Calculated properties

According to GW (G0W0 from r2SCAN), In$_{2}$Sc$_{2}$LaN$_{5}$ (No. 12) has a calculated band gap of 2.25 eV. According to PBEsol, Nb$_{2}$AlLuO$_{8}$ (No. 8) has a lowest optical phonon at the zone centre (negative if imaginary) of 83.03 cm⁻¹. According to HSE06, Zr$_{2}$N$_{2}$Te (No. 194) (external pressure of 10 GPa) has a density of states within about 0.2 eV of the Fermi level of 0.038 states/eV per atom. At the SevenNet-l3i5 (machine-learned potential) level, WV$_{4}$Ti (No. 216) shows a bulk modulus of 184 GPa. According to LDA, Mn$_{4}$Fe (No. 87) (external pressure of 4 GPa) has a magnetic moment of 0.00 μB per atom. According to HSE06, AgIrSc$_{2}$ (No. 123) has a lowest optical phonon at the zone centre (negative if imaginary) of 61.06 cm⁻¹. According to LDA, Ta$_{2}$ScLuO$_{8}$ (No. 5) (remark: doubtful: it includes the strain energy of another functional's geometry) has a formation energy of -3.58 eV per atom. According to LDA, AlW$_{6}$Si (No. 200) has a formation energy of -0.10 eV per atom. According to optB86b-vdW, AuCuSr$_{2}$O$_{4}$ (No. 123) has a magnetic moment of 0.00 μB per atom. At the PBEsol level, CaSrSF$_{2}$ (No. 107) (superlattice with a 1 + 1 repeat) shows a volume of 17.5 Å³ per atom. According to Stillinger-Weber (force field), ordered Cd$_{0.5}$Hg$_{0.5}$Te (No. 160) has a lowest optical phonon at the zone centre (negative if imaginary) of 29.48 cm⁻¹. At the HSE06 level, Rb$_{2}$SeI$_{4}$ (No. 139) (with the lattice vectors of K$_{2}$SeI$_{4}$) shows a calculated band gap of 2.46 eV. According to PBEsol, Rh$_{2}$B$_{3}$ (No. 194) (remark: without LO-TO splitting) has a highest zone-center phonon of 644 cm⁻¹. At the PBEsol level, Fe2NiGa (F-43m) shows a density of states within about 0.2 eV of the Fermi level of 0.558 states/eV per atom, a mean Fermi velocity of 3.621 10⁵ m/s, a spin polarisation near the Fermi level of -11.55 % and a largest spin moment on one atom of 2.616 μB. According to HSE06, Tl$_{2}$NaKI$_{4}$ (No. 10) (uniaxial strain ∥ [100]: +3%) has a calculated band gap of 3.53 eV. According to PBEsol, PbNa$_{2}$Cl$_{6}$ (No. 164) (remark: doubtful: two programs disagree under PBEsol) has a hole mass (harmonic mean over directions) of 2.064 m_e. At the rMS-RPBEl level, Pt2SiGe3 (Pn-3m) shows a formation energy of -0.39 eV per atom. Measurements on InSe (R3m) find an electron mobility of 1390 cm²/(V s) (3.2e+14 carriers per cm³, in the basal plane, 295 K, Hall mobility, Hall effect). Measurements on InSe (phase not stated) at ambient pressure find a hole mobility of 5 cm²/(V s). According to PBEsol on HSE06 bands + spin-orbit coupling, γ-InSe (No. 160) (external pressure of 4.5 GPa) has an electron mobility at 300 K (mean over directions) of 1457 cm²/(V s), an electron mobility at 300 K (in the basal plane) of 1173 cm²/(V s), an electron mobility at 300 K (along c) of 2024 cm²/(V s), a hole mobility at 300 K (mean over directions) of 153.8 cm²/(V s), a hole mobility at 300 K (in the basal plane) of 39.44 cm²/(V s) and a hole mobility at 300 K (along c) of 382.4 cm²/(V s). At the PBEsol level, TiTa3Nb2C3 (P3m1) shows a lowest optical phonon at the zone centre (negative if imaginary) of -31.00 cm⁻¹. At the PBEsol level, Al$_{3}$Ir (No. 164) shows a volume of 15.1 Å³ per atom. At the LDA (VWN) level, ZnPtHfMg (No. 216) (biaxially strained by +0.75% in the (001) plane) shows a density of states within about 0.2 eV of the Fermi level of 0.467 states/eV per atom and a mean Fermi velocity of 4.302 10⁵ m/s. At the PBEsol level, BaMgSF2 (P4mm) shows a formation energy of -2.88 eV per atom. At the HSE06 level, Li2CdSiSe4 (I-4) (-2.4% uniaxial strain along [100]) shows a lattice constant c of 11.24 Å, a density of 4.042 g/cm³, a mean distance to the nearest neighbour of 2.395 Å, a shortest distance from Si to its first shell of neighbours of 2.277 Å, a longest distance from Si to its first shell of neighbours of 2.279 Å and a mean transverse strain of 0.829 %. According to r2SCAN, Sr2CaSnTe2Se2 (P2/m) (+3.6% shear strain between [001] and [010]) has a calculated band gap of 1.99 eV. According to TM, GaNi$_{2}$Pt (No. 123) has a volume of 12.3 Å³ per atom. According to rev-vdW-DF2, ZrS$_{2}$ (No. 186) (biaxially strained by -4.5% in the (0001) plane) has a volume of 21.2 Å³ per atom. At the LDA level, Au$_{4}$Sc (No. 87) (uniaxial strain ∥ [110]: +1.6%) shows a density of states within about 0.2 eV of the Fermi level of 0.287 states/eV per atom. At the PET-OMat-S+D3(BJ) (machine-learned potential) level, Y2H2SeS3 (Pm) (-0.75% uniaxial strain along [010]) shows a volume of 21.3 Å³ per atom. At the PET-OMat-S (machine-learned potential) level, Al$_{2}$GaFe$_{3}$ (No. 123) ((001)-plane biaxial strain: -3.6%, cell clamped out of plane) shows an energy relative to the unstrained cell of 38.51 meV/atom and a mean in-plane stress, positive in tension of -15.71 GPa. According to r2SCAN+rVV10, Cs2SrMnBr6 (Fm-3m) has a magnetic moment of 0.50 μB per atom. At the HSE06 level, GaCo$_{2}$Y$_{3}$ (No. 123) (biaxially strained by -2.25% in the (001) plane) shows a lowest optical phonon at the zone centre (negative if imaginary) of 88.57 cm⁻¹. According to MACE-MPA-0 (machine-learned potential), Al$_{2}$NaKSi$_{2}$ (No. 99) has a bulk modulus of 34 GPa.